TiGeSb (P4/nmm): theory against experiment

Lattice constant c. Calculations give 8.146 Å with GGA-PBEsol. Measurements give 8.214 Å (295 K, diffraction).

Volume. Calculations give 19.12 Å³/atom with GGA-PBE, 18.3 Å³/atom with GGA-PBEsol, 18.62 Å³/atom with r2SCAN+rVV10, 18.82 Å³/atom with r²SCAN, 19.07 Å³/atom with SevenNet-0 (machine-learned potential), 19.48 Å³/atom with rev-vdW-DF2 and 19.12 Å³/atom with PET-OMat-S (machine-learned potential). In the lab it is 18.76 Å³/atom (295 K, diffraction).

Lattice constant a. Calculations give 3.675 Å with GGA-PBEsol. Experiment gives 3.702 Å (295 K, diffraction).